DFT results

| Compound | Symmetry | System | Functional | Mean lattice thermal conductivity at 300 K by the Boltzmann equation in a learned potential [W/(m K)] | Lattice thermal conductivity in its best direction at 300 K by the Boltzmann equation in a learned potential [W/(m K)] | Lattice thermal conductivity in its worst direction at 300 K by the Boltzmann equation in a learned potential [W/(m K)] | Ratio of the best direction's lattice thermal conductivity to the worst's at 300 K by the Boltzmann equation in a learned potential | Mean lattice thermal conductivity with one isotope of each element at 300 K by the Boltzmann equation in a learned potential [W/(m K)] | Mean width of the phonons, as a share of their frequency, at 300 K by the Boltzmann equation in a learned potential [%] | measured |
|---|---|---|---|---|---|---|---|---|---|---|
| K4CdP2 | R-3m | temperature: 300 | Boltzmann equation in PET-MAD (on a structure that the potential relaxed and DFT didn't) | 1.20 | 1.20 | 1.20 | 1.04 | 1.20 | 4.7 | - |
| K₄MgP₂ | R3̄m | temperature: 300 | Boltzmann equation in PET-MAD (on a structure that the potential relaxed and DFT didn't) | 1.00 | 1.10 | 0.80 | 1.42 | 1.00 | 6.3 | - |
| half-Heusler LiMgBi | - | temperature: 300 | Boltzmann equation in PET-MAD (on a structure that the potential relaxed and DFT didn't) | 9.50 | 9.50 | 9.50 | 1.00 | 9.60 | 1.7 | thermal conductivity = 5.2 W/(m K) (single crystal, 300 K, thermal transport on a homemade instrument) |